According to r2SCAN+rVV10, triclinic Ba2LaGaSe5 (P-1, No. 2) (remark: without LO-TO splitting) has a top zone-centre optical mode of 272 cm⁻¹.
According to r2SCAN+rVV10, monoclinic Ba2ZnBiP (P2_1/m, No. 11) (remark: without LO-TO splitting) has a top zone-centre optical mode of 351 cm⁻¹.
According to r2SCAN+U, tetragonal V2O(PO4) (I4_1/amd, No. 141) (remark: has imaginary modes; without LO-TO splitting) has a top zone-centre optical mode of 1059 cm⁻¹.
At the r2SCAN+rVV10 level, orthorhombic SrCa2ZnSe4 (Cmcm, No. 63) (remark: has imaginary modes; without LO-TO splitting) shows a top zone-centre optical mode of 258 cm⁻¹.
At the r²SCAN level, Ca2Ge (Pnma) (remark: without LO-TO splitting) shows a top zone-centre optical mode of 231 cm⁻¹.
At the r2SCAN+rVV10 level, SrSb (P-62m) (remark: without LO-TO splitting) shows a top zone-centre optical mode of 166 cm⁻¹.
At the r2SCAN+rVV10 level, triclinic C6H12MnN8O4 (P-1, No. 2) (remark: without LO-TO splitting) shows a top zone-centre optical mode of 3295 cm⁻¹.
At the r2SCAN+rVV10 level, tetragonal MgHg2CdS4 (I-42m, No. 121) (remark: without LO-TO splitting) shows a top zone-centre optical mode of 343 cm⁻¹.
According to r²SCAN, hexagonal Ba2(NO3)(OH)3 (P-62m, No. 189) (remark: without LO-TO splitting) has a top zone-centre optical mode of 3776 cm⁻¹.
According to r²SCAN, KEuPdO3 (C2/m) (remark: without LO-TO splitting) has a top zone-centre optical mode of 670 cm⁻¹.
According to r2SCAN+U, FeInAlF6 (C2) (remark: without LO-TO splitting) has a top zone-centre optical mode of 572 cm⁻¹.
At the r2SCAN+rVV10 level, ThCl4 (I41/amd) (remark: without LO-TO splitting) shows a top zone-centre optical mode of 320 cm⁻¹.
At the r²SCAN level, tetragonal ZnBeO2 (I-42d, No. 122) (remark: without LO-TO splitting) shows a top zone-centre optical mode of 722 cm⁻¹.
At the r²SCAN level, monoclinic BaBOF3 (P2_1/c, No. 14) (remark: without LO-TO splitting) shows a top zone-centre optical mode of 1236 cm⁻¹.
At the r²SCAN level, tetragonal Nb5Si3 (I4/mcm, No. 140) (remark: without LO-TO splitting) shows a top zone-centre optical mode of 413 cm⁻¹.
At the r²SCAN level, hexagonal YInO3 (P6_3cm, No. 185) (remark: without LO-TO splitting) shows a top zone-centre optical mode of 640 cm⁻¹. In experiments on it, the highest zone-centre phonon is 611 cm⁻¹ (powder, 295 K, Raman).
According to r²SCAN, Ba2ErRuO6 (Fm-3m) (remark: without LO-TO splitting) has a top zone-centre optical mode of 776 cm⁻¹.
At the r2SCAN+rVV10 level, monoclinic Cu(IO3)2·2H2O (P2_1/c, No. 14) (remark: without LO-TO splitting) shows a top zone-centre optical mode of 3206 cm⁻¹.
According to r2SCAN+rVV10, CuGa2Cl8 (P21/c) (remark: without LO-TO splitting) has a top zone-centre optical mode of 439 cm⁻¹.
According to r²SCAN, KBe2(BO3)F2 (R32) (remark: without LO-TO splitting) has a top zone-centre optical mode of 1312 cm⁻¹.
According to r²SCAN, tetragonal MgGa2SnN4 (I-42m, No. 121) (remark: without LO-TO splitting) has a top zone-centre optical mode of 668 cm⁻¹.
At the r2SCAN+rVV10 level, Ca3PCl3 perovskite (remark: without LO-TO splitting) shows a top zone-centre optical mode of 286 cm⁻¹.
According to r²SCAN, monoclinic CaBiO2Cl (P2_1/m, No. 11) (remark: without LO-TO splitting) has a top zone-centre optical mode of 592 cm⁻¹.
At the r2SCAN+U level, trirutile Ta2VO6 (remark: without LO-TO splitting) shows a top zone-centre optical mode of 850 cm⁻¹.